Calculated properties

NiTeSe (#156), uniaxially strained by +2% along [0001], zero transverse strain by r2SCAN -> DOS near EF (about ±0.2 eV) 0.431 states/eV per atom, mean Fermi velocity ⟨vF⟩ 5.490 10⁵ m/s
L12 Fe3Ga (Pm-3m) by PBE -> DOS near EF (about ±0.2 eV) 0.416 states/eV per atom, mean Fermi velocity ⟨vF⟩ 2.908 10⁵ m/s, maximum site-projected spin moment 2.414 μB; vs observed: Fe3Ga (Fm-3m): ordered moment = 1.7 μB (for Fe)
Ti₃NbSi₄ (#47) by SCAN -> DOS near EF (about ±0.2 eV) 0.505 states/eV per atom
GaInNAs (#160), -3% biaxial strain parallel to (0001) by SCAN -> DOS near EF (about ±0.2 eV) 0.112 states/eV per atom
BiAg₃ (#221) by PBE -> DOS near EF (about ±0.2 eV) 0.291 states/eV per atom, mean Fermi velocity ⟨vF⟩ 10.78 10⁵ m/s
tantalum phosphide (TaP) (#187) by PW91 -> DOS near EF (about ±0.2 eV) 0.157 states/eV per atom, mean Fermi velocity ⟨vF⟩ 4.055 10⁵ m/s
silver indium telluride (AgInTe₂) (#123) by r2SCAN+D4 -> DOS near EF (about ±0.2 eV) 0.427 states/eV per atom, mean Fermi velocity ⟨vF⟩ 7.874 10⁵ m/s, energy difference ΔE with respect to the I-42d phase 113.9 meV per atom
Co₅Ru₃ (#25) by revTPSS -> DOS near EF (about ±0.2 eV) 1.453 states/eV per atom
CuRuTaTi (#216), under 2 GPa by optB88-vdW -> DOS near EF (about ±0.2 eV) 0.817 states/eV per atom, mean Fermi velocity ⟨vF⟩ 2.683 10⁵ m/s
NiCo₂Si₆ (#164) by PBEsol -> DOS near EF (about ±0.2 eV) 0.222 states/eV per atom
W3Mo2 (Fmmm) by r2SCAN -> DOS near EF (about ±0.2 eV) 0.483 states/eV per atom
A15 Nb3Si (Pm-3n) by r2SCAN+rVV10 -> DOS near EF (about ±0.2 eV) 1.230 states/eV per atom
PbCdMnFe (#99), under 1.5 GPa by WC -> DOS near EF (about ±0.2 eV) 0.870 states/eV per atom, mean Fermi velocity ⟨vF⟩ 2.690 10⁵ m/s, spin polarisation in the vicinity of the Fermi level -59.90 %, maximum site-projected spin moment 3.515 μB
ordered VS₀.₅Se₁.₅ (#156) by LDA -> DOS near EF (about ±0.2 eV) 1.003 states/eV per atom, spin polarisation in the vicinity of the Fermi level -7.32 %, maximum site-projected spin moment 0.217 μB
Pt3RuSiGe3 (Pm) by r2SCAN -> DOS near EF (about ±0.2 eV) 0.185 states/eV per atom
ordered Ga₀.₅Al₀.₂₅In₀.₂₅As₀.₇₅Sb₀.₂₅ (#25) by PBEsol -> DOS near EF (about ±0.2 eV) 0.015 states/eV per atom
VWMoSi6 (Fmm2) by PBE+SOC -> DOS near EF (about ±0.2 eV) 0.332 states/eV per atom
ZrTiPd2Si4 (Pm), +1% biaxial strain in the (100) plane by r2SCAN -> DOS near EF (about ±0.2 eV) 0.266 states/eV per atom, E_strained − E_unstrained 1.453 meV per atom, mean in-plane stress σ∥ (positive = tensile) 1.547 GPa
iron palladium (FePd) (#221) by r2SCAN+rVV10 (remark: not the ground state) -> DOS near EF (about ±0.2 eV) 1.062 states/eV per atom, mean Fermi velocity ⟨vF⟩ 3.315 10⁵ m/s, spin polarisation in the vicinity of the Fermi level -76.07 %, maximum site-projected spin moment 3.317 μB; vs observed: FePd (CuAu (L1_0) type, ordered, P4/mmm): ordered moment = 2.9 μB (for Fe, extrapolated to 0 K, neutron diffraction and magnetization)
VNb₃CN₃ (#25), uniaxially strained by +2% along [010], zero transverse strain by PBE -> DOS near EF (about ±0.2 eV) 0.576 states/eV per atom, E_strained − E_unstrained 7.464 meV per atom, stress along the uniaxial loading direction (positive for tension) 11.43 GPa
ordered Sn₀.₄Si₀.₁Ge₀.₅ (#44) by rSCAN -> DOS near EF (about ±0.2 eV) 0.052 states/eV per atom
Pb₃Ag (#194) by LDA -> DOS near EF (about ±0.2 eV) 0.432 states/eV per atom
YLaTe₆ (#38), +1% biaxial strain parallel to (001) by PBE+D3(BJ) (remark: doubtful) -> DOS near EF (about ±0.2 eV) 0.280 states/eV per atom
AlB2-type scandium diboride, -1.5% uniaxial deformation along [1-100] by optB86b-vdW -> DOS near EF (about ±0.2 eV) 0.311 states/eV per atom, mean Fermi velocity ⟨vF⟩ 5.976 10⁵ m/s, E_strained − E_unstrained 3.576 meV per atom, stress along the uniaxial loading direction (positive for tension) -7.575 GPa
B₄N₃As (#25) by GFN1-xTB (tight binding) (remark: doubtful: it relaxed to a cell whose proportions differ from the given one's by over 8%) -> DOS near EF (about ±0.2 eV) 0.139 states/eV per atom
InPbTe2 (P4/mmm) by LDA -> DOS near EF (about ±0.2 eV) 0.414 states/eV per atom, mean Fermi velocity ⟨vF⟩ 5.583 10⁵ m/s
delafossite CoPdO₂ (#166), +1% biaxial strain parallel to (0001) by LDA (remark: doubtful) -> DOS near EF (about ±0.2 eV) 0.179 states/eV per atom, mean Fermi velocity ⟨vF⟩ 4.691 10⁵ m/s
LaAuGa3 (I-4m2) by LDA -> DOS near EF (about ±0.2 eV) 0.265 states/eV per atom
gold (Au) (#139) by LDA -> DOS near EF (about ±0.2 eV) 0.290 states/eV per atom, mean Fermi velocity ⟨vF⟩ 13.63 10⁵ m/s
Ni₂FeMo (#123) by PBE -> DOS near EF (about ±0.2 eV) 0.862 states/eV per atom, maximum site-projected spin moment 2.653 μB
W₃Nb₂ (#69), +3% biaxial strain parallel to (001) by PBE -> DOS near EF (about ±0.2 eV) 0.551 states/eV per atom
NiFe₄ (#166), under 6 GPa by PBE (remark: doubtful) -> DOS near EF (about ±0.2 eV) 1.460 states/eV per atom, spin polarisation in the vicinity of the Fermi level 2.57 %, maximum site-projected spin moment 1.933 μB